[r2SCANh] tetragonal Mg8Hg7GeSi16As32 in I-4, tetragonal: average volume per atom = 23.6 Å3/atom
[r²SCAN] arsenopyrite-type RuAsS: average volume per atom = 16.2 Å3/atom
[r²SCAN] Sc3Ni2Si3 in Cmcm: average volume per atom = 15.6 Å3/atom [measured: volume = 15.80 Å³/atom (diffraction)]
[r²SCAN] fergusonite HoTaO4 in C2/c, monoclinic: average volume per atom = 12.1 Å3/atom
[HSE] tetragonal ordered MgTe0.25Se0.5S0.25 in P-4m2, tetragonal: average volume per atom = 27.0 Å3/atom
[r²SCAN] Ti4ZnN2 in P63/mmc: average volume per atom = 12.8 Å3/atom
[r2SCAN+rVV10] hexagonal BaGeO3 in P63/mmc, hexagonal: average volume per atom = 13.9 Å3/atom
[r²SCAN] hexagonal ThNi5 in P6/mmm, hexagonal: average volume per atom = 13.7 Å3/atom [measured: volume = 14.02 Å³/atom (diffraction)]